Simulation summary

alpha-Sn (space group Fd-3m), -0.8% uniaxial strain along [001] | GFN1-xTB (tight binding) (remark: without LO-TO splitting) | highest zone-center phonon 215 cm-1 [experimental value: Sn (alpha (diamond cubic), Fd-3m): highest zone-centre phonon 196.7 cm⁻¹ (film, 300 K, Raman mapping)]